DFT results

Q: What does GW (G0W0 from PBEsol) give for ordered Ge0.5Si0.5O2 (Cmmm, No. 65) (keeping the SnSiO4 lattice)?
A: The calculated direct gap E_g,dir is 2.952 eV.

Q: What does LDA+U give for SrCaZr2O6 (P4/mmm)?
A: The calculated direct gap E_g,dir is 3.384 eV.

Q: What does AM05 give for ordered Cs0.5Rb0.5Cl4 (Pc, No. 7) ((100) in-plane biaxial strain of +1.5%)?
A: The calculated direct gap E_g,dir is 2.494 eV.

Task: estimate the AM05 result for α-quartz GeO2 (P3221).
Answer: calculated direct gap E_g,dir 3.432 eV
Experiment gives it a band gap of 6.6 eV (hexagonal, quartz type).

Q: What does PBEsol give for 27R-SiC (R3m, No. 160) (+4.5% axial strain in the [0001] direction)?
A: The calculated direct gap E_g,dir is 2.991 eV.
As measured, unstrained SiC (cubic, F-43m) has a smallest direct gap of 6.0 eV (300 K).

Task: estimate the HSE06@PBE result for Si2GeN4 (P21/m) (+1% uniaxial strain along [010]).
Answer: calculated direct gap E_g,dir 5.335 eV

Task: estimate the AM05 result for GeSi2O6 (C2, No. 5) (+1.5% (100) biaxial strain, out-of-plane dimension fixed).
Answer: calculated direct gap E_g,dir 4.570 eV

Q: What does HSE06 give for BAlP2 (P-4m2)?
A: The calculated direct gap E_g,dir is 1.590 eV.

Task: estimate the HSEsol result for a sheet of GeSnS2Se2 (-1.2% uniaxial strain along a shortest lattice vector).
Answer: calculated direct gap E_g,dir 1.316 eV

Q: What does PBE give for Ga7Te10 (R32) (-1% biaxial strain in the (0001) plane)?
A: The calculated direct gap E_g,dir is 0.898 eV.

Task: estimate the RPBE result for Sr2HfSnO6 (I4/m, No. 87) (-3% (001) biaxial strain, out-of-plane dimension fixed).
Answer: calculated direct gap E_g,dir 4.993 eV

Task: estimate the HSE06@PBE result for In2Ga2AlN5 (Imm2, No. 44).
Answer: calculated direct gap E_g,dir 1.999 eV

Task: estimate the HSE06@PBE result for GaAlS3 (Pmn21, No. 31).
Answer: calculated direct gap E_g,dir 2.579 eV

Q: What does PBE give for hexagonal Li3Sb (P63/mmc) (at 3 GPa)?
A: The calculated direct gap E_g,dir is 1.943 eV.
When Li3Sb (Fm-3m) is measured, the smallest direct gap is 3.1 eV (film, optical).

Task: estimate the HSE06 result for Sc2InN3 (Immm, No. 71) (-3.6% axial strain along [100] at fixed cross-section).
Answer: calculated direct gap E_g,dir 2.799 eV

Task: estimate the r²SCAN0 result for ceria (CeO2) ((111) in-plane biaxial strain of +1%).
Answer: calculated direct gap E_g,dir 4.725 eV
Experiment gives unstrained CeO2 (fluorite, Fm-3m) a smallest direct gap of 3.37 eV (powder, diffuse reflectance).